Simulation summary

Within PBEsol, zirconium-site tantalum in Zr$_2$HfN$_3$ in P-3m1, No. 164 (12.5% Ta-doped) is found to have an electronic density of states near the Fermi level (within about 0.4 eV) of 0.304 states/eV per atom.

Within PBEsol, a (100) slab of Ta$_2$HfO$_6$ in I4/mmm, No. 139 (5.3 Å thick) is found to have an avg. NN distance r$_{NN}$ of 2.090 Å, a separation of the film's two opposite outermost atomic planes of 3.581 Å and a minimum interatomic distance of 2.018 Å.

Within r2SCAN, phosphorus-site germanium in B$_2$NP in R3m, No. 160 (substituted fraction x = 1/7) is found to have an a-axis length of 2.900 Å, a unit-cell edge length c of 14.61 Å, an average distance from the impurity site to the 4 nearest atoms of 1.958 Å and a relative change in volume per atom of 0.777 %.

When WS2 (R3m) is measured, the ionisation energy is 5.74 eV (film, 1 layer). A sheet of WS2 in P63/mmc (4 layers) was studied in r2SCAN+rVV10, where its valence band maximum below the vacuum level equals 5.37 eV.

A (010) slab of GeSiN$_2$O in Cm, No. 8 (6.0 Å thick) was studied in HSE06, where its valence band maximum below the vacuum level equals 7.49 eV.

In$_2$Si$_2$O$_7$ in C2/m, No. 12 was studied in HSE06@PBE, where its theoretical widest gap in the density of states around E$_F$ equals 4.657 eV and its theoretical E$_{LUMO}$ − E$_{HOMO}$ equals 4.657 eV.

Within PET-MAD-S 1.6 (machine-learned potential), a neutral rubidium vacancy defect in WRbN$_2$F in P4/mmm, No. 123 (30-atom supercell, elemental reference states) is found to have a formation energy E$_f$ of 3.10 eV.

A neutral phosphorus vacancy defect (next to 1 Al and 3 Ga) in AlGa$_2$P$_2$As in P3m1, No. 156 (24-atom supercell, elemental reference states) was studied in PBEsol (remark: doubtful), where its formation energy E$_f$ equals 3.22 eV.

Within PET-OMat-S (machine-learned potential), ordered W$_{0.25}$Mo$_{0.75}$ in R-3m, No. 166 is found to have a volume per atom of 15.9 Å3/atom.

Within HSE06, MnZrSr$_2$O$_6$ in P4/mmm, No. 123 (remark: not the ground state) is found to have a magnetic moment per atom of 0.30 μ_B/atom.

Silicon-site gallium (12-fold site) in Ti$_5$TaC$_4$Si$_2$ in P3m1, No. 156 (16.7% Ga-doped) was studied in RPBE, where its electronic density of states near the Fermi level (within about 0.4 eV) equals 0.311 states/eV per atom.

HfSi$_2$N$_4$ in Pm, No. 6 was studied in MACE-MPA-0 (machine-learned potential), where its ΔE$_f$ equals -1.11 eV/atom.

Within optB86b-vdW, a (111) slab of Sn$_2$Ag in Fm-3m, No. 225 (11.8 Å thick) (remark: doubtful) is found to have an electronic density of states near the Fermi level (within about 0.2 eV) of 0.495 states/eV per atom.

A neutral indium vacancy defect in AlInO$_3$ in C2/m, No. 12 (30-atom supercell) was studied in PBE+D3(BJ), where its total magnetic moment per cell equals 3 μB and its largest atomic spin magnetic moment equals 0.638 μB.

Barium-site rubidium in ordered Ba$_{0.5}$Sr$_{0.5}$Si$_2$ in P2/m, No. 10 (substituted fraction x = 1/4) was studied in PET-OMAD-S (machine-learned potential), where its substitution energy E$_{sub}$ equals 1.46 eV.

A (010) slab of ordered Hf$_{0.75}$Zr$_{0.25}$N in C2/m, No. 12 (8.0 Å thick) was studied in LDA, where its theoretical E$_{gap}$ equals 0.00 eV.

PdPt$_3$Si$_4$ in Pm, No. 6 was studied in RPBE, where its electronic density of states near the Fermi level (within about 0.4 eV) equals 0.249 states/eV per atom.

A neutral nitrogen vacancy defect (next to 4 Ge) in ordered Ge$_{2.5}$Si$_{0.5}$N$_4$ in R-3m, No. 166 (28-atom supercell) was studied in r2SCAN, where its mean outward relaxation of the nearest neighbours around the defect equals -0.019 Å and its maximum host-atom displacement equals 0.127 Å.

Within HSE06, Mn$_2$Na$_6$C$_2$AsPO$_{14}$ in Pm, No. 6 is found to have a magnetic moment per atom of 0.38 μ_B/atom.

Within r2SCAN, a (11-20) slab of AlBNSb in P3m1, No. 156 (6.8 Å thick) is found to have an avg. NN distance r$_{NN}$ of 1.775 Å, a separation of the film's two opposite outermost atomic planes of 6.317 Å and a minimum interatomic distance of 1.411 Å.

An atomically thin sheet of BiSbTe$_3$ in R3m, No. 160 (layer count 3) was studied in RPBE+D3, where its theoretical E$_g$ (direct) equals 0.412 eV.

Within PBEsol, a (100) slab of ZrOSe in P4/nmm, No. 129 (7.3 Å thick) is found to have a specific surface energy of 1.08 J m-2.

Within LDA, Sc3In2N5 in Immm (remark: doubtful) is found to have a conduction-band effective mass of 0.46 m_0.

Within SevenNet-0 (machine-learned potential), a (100) slab of NbTi$_2$N$_3$ in C2/m, No. 12 (19.4 Å thick) is found to have a specific surface energy of 0.93 J m-2.